Simulation summary

Q: What does PET-OMat-S (machine-learned potential) give for NiAs-type PtSn (space group P63/mmc, No. 194)?
A: The E_form is -0.58 eV atom⁻¹.
In experiments on PtSn (P63/mmc), the formation enthalpy is -117.2 kJ/mol (298 K, direct calorimetry).

Task: estimate the PBEsol result for HfMoAs4 (space group Cm).
Answer: E_form -0.52 eV atom⁻¹

Q: What does PET-OMAD-S+D3(BJ) (machine-learned potential) give for a freestanding sheet of Hf2S6Zr (space group C2/m, No. 12) (1L)?
A: The E_form is -1.56 eV atom⁻¹.

Task: estimate the LDA result for CoNiSi2 (space group Pmc21) (remark: doubtful: it includes the strain energy of another functional's geometry).
Answer: E_form -0.65 eV atom⁻¹